Simulation summary

- Pt5In, thin (010)-oriented layer, ~12 Å thick, outermost Pt replaced by Ag: mTASK electron work function 3.43 eV
- purple plague (AuAl2): HSE06 D(E) averaged from about 0.4 eV below to about 0.4 eV above EF 0.260 states/eV per atom
- Nb2CuZn3 (P63/mmc): PBEsol D(E) averaged from about 0.4 eV below to about 0.4 eV above EF 0.837 states/eV per atom, G_VRH 84.82 GPa, VRH Young's modulus 217.2 GPa, elastic stiffness c11 274.7 GPa, elastic stiffness c12 89.69 GPa, elastic stiffness c13 120.4 GPa
- O2I (P21/c), point defect V_{O}[0] (site 4 of 4), 24-atom supercell, O-rich conditions: rev-vdW-DF2 (remark: doubtful: it includes the strain energy of another functional's geometry) formation energy 1.29 eV
- (101) PdAuIn4 surface (P4/mmm), d_slab = 11.1 Å: HSE06 electron work function 4.03 eV
- Si6CGe5 (Pm), point defect H_{Ge} (site 2 of 5), 1 of 20 replaced: r2SCAN unit-cell parameter a 6.522 Å, unit-cell parameter b 3.737 Å, cell parameter along the c axis 9.297 Å, mean dopant-site bond length (CN = 4) 2.290 Å, volume change per atom -1.634 %
- (100) CuAl2-type FeGe2 surface, d_slab = 5.8 Å: PBEsol+DMFT computed energy gap 0.00 eV [measured: bulk FeGe2 (I4/mcm): band gap 0 eV (metallic, no gap)]
- Sc5CSe4 (I4/m), point defect C_{i}[0], simulation box of 30 atoms: r2SCAN max. displacement of host atoms 0.676 Å
- (001) Nb3Ru surface (Cmcm), d_slab = 9.0 Å: PBEsol D(E) averaged from about 0.2 eV below to about 0.2 eV above EF 0.990 states/eV per atom
- MgBe2N2 (P-3m1), point defect V_{Mg}[0], 45-atom simulation cell, with respect to the elemental phases: PBEsol formation energy 5.06 eV
- ZrTeS4 (P2/m), 2D sheet, 4 monolayers: optB86b-vdW EA 4.96 eV
- (11-20) KScS2 surface (R-3m), d_slab = 7.6 Å: HSE06 ionization energy 5.31 eV
- (11-20) BiSF surface (P63mc), d_slab = 6.0 Å: PBEsol surface energy per unit area 0.49 J m-2
- (001) In2Se surface (Cmcm), d_slab = 9.0 Å: HSE06 computed energy gap 0.00 eV
- ordered SnS1.5Se0.5 (P-1), 2D sheet, 2 monolayers: rVV10 ionization energy 6.57 eV
- TiRu2Ni3Al4, thin (110)-oriented layer, ~8 Å thick, outermost Al replaced by Pt: HSE06 computed energy gap 0.00 eV
- V3Ga2C (P4132), point defect In_{Ga}, 1 of 8 replaced: HSE06 (remark: doubtful: it includes the strain energy of another functional's geometry) substitutional energy 1.53 eV
- Zr2Ta2MoC5 (Imm2), (010) surface, 9.0 Å film: r2SCAN+rVV10 D(E) averaged from about 0.2 eV below to about 0.2 eV above EF 0.310 states/eV per atom
- Hf4Co7Ge6 (Im-3m), Pt substituting for Ge, 1 in 12: r2SCAN D(E) averaged from about 0.4 eV below to about 0.4 eV above EF 0.440 states/eV per atom
- Y4CuZn2Ga (R-3m), point defect Hg_{Zn}, 1 of 8 replaced: PET-OMat-S (machine-learned potential) substitutional energy -0.19 eV
- Ge2PtSe2Te2 (C2/m), sheet, 1 layer: rVV10 computed energy gap 0.57 eV
- FePd5, (010) film, about 11 Å thick, with Pt for the outermost Pd: HSE03 (remark: doubtful) D(E) averaged from about 0.2 eV below to about 0.2 eV above EF 0.473 states/eV per atom
- (001) OsGa2 surface (Fddd), d_slab = 4.3 Å: LAK (remark: doubtful: it includes the strain energy of another functional's geometry) surface energy per unit area 1.52 J m-2
- ZrPtPd2 (P4/mmm), point defect V_{Pt}[0], simulation box of 32 atoms: SCAN+rVV10 (remark: doubtful: the average over energy may be far from the value at the Fermi level itself, and can even change the other way) D(E) averaged from about 0.4 eV below to about 0.4 eV above EF 0.397 states/eV per atom